DFT results

compound & symmetry & system & expt. & functional & calculated direct band gap [eV] \\
\hline
LaAgO2 & P63/mmc & at 10 GPa & - & GW (G0W0@PBE) & 4.367 \\
titanium(IV) oxide(B) & C2/m, no. 12 & - & TiO2 (anatase, I41/amd): smallest direct gap 3.5 eV & DFT (LDA) & 3.024 \\
ordered GaP$_{0.25}$Sb$_{0.75}$ & Pmm2, no. 25 & - & - & PBE0 & 1.496 \\
NaLiNb2O6 & R3 & - & - & MS2 & 3.498 \\
GeHfN$_8$Si$_4$ & Pm, no. 6 & +2.25% strain along [010], no Poisson relaxation & - & HSE06@PBE & 4.251 \\
GeSi3O8 & C2 & - & - & HSE03 & 6.435 \\
manganese thiophosphate (MnPS$_3$) & C2/m, no. 12 & sheared by +3.6% between the [010] and [100] axes & unstrained MnPS3 (monoclinic, C2/m): band gap 3.0 eV & rev-vdW-DF2 & 1.048 \\
GeN$_8$Si$_4$Ti & Pm, no. 6 & - & - & DFT-PBE & 2.203 \\
NaCl-type calcium monoselenide & - & - & smallest direct gap 4.9 eV & GW (G0W0@PBE) & 4.536 \\
willemite-II trisilicon tetranitride & I$\bar{4}$3d, no. 220 & - & Si3N4 (c (cubic), Fd-3m): band gap 4.8 eV & HSE06@PBE & 5.670 \\
Bi$_2$Sc$_4$SeTe$_8$ & Cm, no. 8 & - & - & PBE+D3(BJ) & 0.549 \\
Cs$_2$F$_6$Pb & Fm$\bar{3}$m, no. 225 & - & - & DFT-PBE & 3.737 \\
Y2InGaO6 & P-6m2 & -2% uniaxial strain along [1-100] & - & HSE06@PBE & 4.194 \\
wurtzite gallium monoarsenide & P6$_3$mc, no. 186 & -2.25% strain along [11$\bar{2}$0], no Poisson relaxation & unstrained GaAs (cubic, F-43m): band gap 1.42 eV (direct) & HSE06@PBE & 1.428 \\
delafossite AgTaN$_{2}$ & R$\bar{3}$m & - & - & LDA+U & 1.118 \\
AsSb$_3$Se$_3$ & R3m, no. 160 & +2.4% strain along [1$\bar{1}$00], no Poisson relaxation & - & DFT-HSE06 & 1.792 \\
ordered In$_{0.5}$Ga$_{0.5}$Se & R3m, no. 160 & +1.2% uniaxial strain parallel to [11$\bar{2}$0] & - & DFT (LDA) & 0.150 \\
Ge$_2$SbScTe$_5$ & P3m1, no. 156 & (0001) plane strained biaxially by +1.2% & - & GW (G0W0@PBE) & 0.576 \\
cubic perovskite lead metastannate & Pm$\bar{3}$m, no. 221 & external pressure of 6 GPa & PbSnO3 (Fd-3m) at ambient pressure: band gap 2.8 eV (powder, UV-vis diffuse reflectance) & HSE06@PBE & 4.141 \\
fluorite-type barium difluoride & - & - & smallest direct gap 11.0 eV (fluorite, single crystal, Γ15-Γ1 interband transition, above exciton peak, reflection spectra) & GW (G0W0@LDA) & 9.906 \\
LiCuBr2 & - & sheet & - & HSE06+D3(BJ) & 4.060 \\
ScAsSe2Te & R3m & on the lattice of ScSbSe2Te & - & DFT (LDA) & 0.853 \\
Al$_3$AsP$_2$ & P3m1, no. 156 & - & - & DFT (LDA) & 2.412 \\
zinc-blende gallium(III) antimonide & F$\bar{4}$3m, no. 216 & - & band gap 0.73 eV (zinc blende, 300 K, direct) & DFT-HSE06 & 0.295 \\